{"compound": "CaIrRhO₆", "space_group": "P3̄1m, no. 162", "method": "DFT (PBEsol)", "D_calc [g/cm³]": 6.320, "average nearest-neighbor distance [Å]": 1.990, "a [Å]": 5.210, "unit cell dimension c [Å]": 9.638, "avg. NN distance at the Ca site (6 neighbors) [Å]": 2.373}
{"compound": "Zn2TlAlCl4", "space_group": "Cm", "method": "r2SCAN meta-GGA", "volume [Å^3/atom]": 27}
{"compound": "ZrSn₃S₇Se", "space_group": "R3m, no. 160", "method": "MACE-MPA-0 (machine-learned potential)", "bulk elastic modulus [GPa]": 35}
{"compound": "ZrTaV₄", "space_group": "I4̄m2, no. 119", "method": "HSE06 hybrid DFT", "remark": "doubtful: it includes the strain energy of another functional's geometry", "E − E(Pmma ordering) [meV atom⁻¹]": 20.59}
{"compound": "K2NiF4-type Ba₂ZrO₄", "system": "+3% strain along the [001] axis, no transverse cell relaxation", "method": "HSEsol", "calculated bandgap [eV]": 4.6}
{"compound": "Cu₂MoCl₆", "space_group": "R3, no. 146", "method": "vdW-DF2", "net magnetization [μ_B/atom]": 0.2}
{"compound": "SnCd₄Se₂Te₃", "space_group": "R3m, no. 160", "method": "DFT (PBEsol)", "remark": "doubtful", "density of electronic states g(E) within roughly 0.2 eV on either side of the Fermi level [states/eV per atom]": 0.140}
{"compound": "Sr₂RuCuZn₆", "space_group": "C2/m, no. 12", "system": "(001) plane strained biaxially by +3%, remaining dimensions unchanged", "method": "BEEF-vdW", "density of electronic states g(E) within roughly 0.2 eV on either side of the Fermi level [states/eV per atom]": 0.429, "strain energy per atom [meV atom⁻¹]": 11.21, "average in-plane stress (σxx + σyy)/2 (tensile > 0) [GPa]": 2.570}
{"compound": "PdO₂F₂", "space_group": "P1̄, no. 2", "method": "PBEsol+DMFT", "max. long-lived d moment (PM state) [Bohr magnetons]": 0.034, "max. d-shell μ_inst [Bohr magnetons]": 1.145}
{"compound": "CdN₄H₈Cl₂", "space_group": "C2/m, no. 12", "method": "DFT (PBEsol)", "strong-absorption edge at α = 10 × 10⁴ cm⁻¹ [eV]": 5.102, "reflectance at 589 nm [%]": 9.253, "n(589 nm)": 1.874, "k at 589 nm": 0.000, "n(193 nm)": 2.246, "k at 193 nm": 0.727}
{"compound": "SbSeO", "space_group": "I4/mmm, no. 139", "method": "SevenNet-l3i5 (machine-learned potential)", "volume [Å^3/atom]": 20}
{"compound": "C₁₈H₁₀Cl₂P₂", "space_group": "P2₁/c, no. 14", "method": "HSE06+D3", "volume [Å^3/atom]": 12}
{"compound": "Mg₂Pb₃S₃Se₂", "space_group": "R3̄m, no. 166", "method": "DFT (PBEsol)", "volume [Å^3/atom]": 23}
{"compound": "Fr₂KI₃", "space_group": "P3̄m1, no. 164", "system": "P3̄m1 site ordering, fraction of unlike pairs = 17%", "method": "CAM-B3LYP", "calculated bandgap [eV]": 7.0}
{"compound": "LaTaN₂O", "space_group": "Fmmm, no. 69", "system": "(001) in-plane biaxial strain of -1.5%", "method": "r2SCAN meta-GGA", "directional harmonic mean hole mass ⟨1/mh*⟩⁻¹ [m₀]": 0.317, "strain energy per atom [meV atom⁻¹]": 8.505, "average in-plane stress (σxx + σyy)/2 (tensile > 0) [GPa]": -6.797}
{"compound": "actinium oxide", "space_group": "P3̄m1, no. 164", "observed": "volume 18.16 Å³/atom (diffraction)", "method": "r2SCAN meta-GGA", "volume [Å^3/atom]": 18}
{"compound": "Sr4Ca2SnGeSe8", "space_group": "C2/m", "method": "PET-OMat-S (machine-learned potential)", "bulk elastic modulus [GPa]": 45}
{"compound": "C₂H₈CoN₂O₄Te₂", "space_group": "P2₁/c, no. 14", "system": "at 8 GPa", "method": "r2SCAN meta-GGA", "remark": "doubtful", "directional harmonic mean hole mass ⟨1/mh*⟩⁻¹ [m₀]": 0.611}
{"compound": "BaMn₂NP", "space_group": "Cmcm, no. 63", "system": "at 5 GPa", "method": "DFT (PBEsol)", "remark": "not the ground state", "a [Å]": 4.035, "lattice constant b [Å]": 10.50, "unit cell dimension c [Å]": 6.600, "D_calc [g/cm³]": 6.939, "average nearest-neighbor distance [Å]": 2.079, "d_min(N–first shell) [Å]": 1.793}
{"compound": "Co₇AgCuSn₃", "space_group": "Imm2, no. 44", "method": "DFT (PBEsol)", "density of electronic states g(E) within roughly 0.4 eV on either side of the Fermi level [states/eV per atom]": 1.134, "spin polarization ratio near the Fermi energy [%]": -59.89, "largest local magnetic moment (spin contribution) [Bohr magnetons]": 1.621}
{"compound": "MnFeNi₂", "space_group": "Pmmm, no. 47", "system": "+3% strain along the [001] axis, no transverse cell relaxation", "method": "DFT (PBEsol)", "remark": "not the ground state", "density of electronic states g(E) within roughly 0.2 eV on either side of the Fermi level [states/eV per atom]": 1.296, "Fermi velocity averaged over the Fermi surface [10⁵ m/s]": 2.290, "spin polarization ratio near the Fermi energy [%]": 34.87, "largest local magnetic moment (spin contribution) [Bohr magnetons]": 2.404, "strain energy per atom [meV atom⁻¹]": 10.22, "stress along the uniaxial loading direction (positive for tension) [GPa]": 9.256}
{"compound": "Zr₂IrNi₃", "space_group": "R3̄m, no. 166", "method": "DFT (PBEsol)", "volume [Å^3/atom]": 14}
{"compound": "Mg₃TeSe₂", "space_group": "Immm, no. 71", "system": "(010) in-plane biaxial strain of -1%", "method": "GLLB-SC", "electron effective mass m* [m₀]": 0.31}
{"compound": "HfNbSe₄", "space_group": "P3̄m1, no. 164", "method": "rVV10", "formation energy per atom [eV per atom]": -1.0}
{"compound": "Hf2C", "space_group": "P-3m1", "system": "on the lattice of Ta2C", "method": "PET-MAD-S 1.6 (machine-learned potential)", "second-order elastic constant C44 [GPa]": 45.41, "Hill-averaged Poisson ratio": 0.322, "polycrystalline longitudinal sound velocity [km s⁻¹]": 4.782, "S-wave velocity of the polycrystalline material [km s⁻¹]": 2.451, "Debye temperature ΘD from the average sound velocity [K]": 340.6}
{"compound": "anhydrous copper nitroprusside (FeCuC₅N₆O)", "method": "MS1", "net magnetization [μ_B/atom]": 0.1}
{"compound": "Ti₅Te₈", "space_group": "C2/m, no. 12", "method": "MACE-MPA-0 (machine-learned potential)", "formation energy per atom [eV per atom]": -0.8}
{"compound": "C₂H₈FN₄O₄P", "space_group": "Cc, no. 9", "method": "DSH", "calculated bandgap [eV]": 9.4}
{"compound": "montroydite (HgO)", "space_group": "Pnma", "system": "-2.4% uniaxial strain along [010], other dimensions held", "observed": "unstrained HgO (yellow, Pnma): refractive index 2.37", "method": "HSE06+D3(BJ)", "strong-absorption edge at α = 10 × 10⁴ cm⁻¹ [eV]": 3.390, "reflectance at 589 nm [%]": 18.75, "n(589 nm)": 2.527, "k at 589 nm": 0.000, "n(193 nm)": 2.196, "k at 193 nm": 1.326}
{"compound": "ScPtCuAl", "space_group": "F4̄3m, no. 216", "method": "PET-OMat-S (machine-learned potential)", "polycrystalline longitudinal sound velocity [km s⁻¹]": 4.330, "S-wave velocity of the polycrystalline material [km s⁻¹]": 1.667, "Debye temperature ΘD from the average sound velocity [K]": 225.0}
{"compound": "MgZn3Se3Te", "space_group": "R3m", "method": "MACE-MPA-0 (machine-learned potential)", "bulk elastic modulus [GPa]": 50}
{"compound": "Lu₄AsTe₃", "space_group": "Cmmm, no. 65", "system": "at 0.5 GPa", "method": "DFT-LDA", "density of electronic states g(E) within roughly 0.2 eV on either side of the Fermi level [states/eV per atom]": 0.405}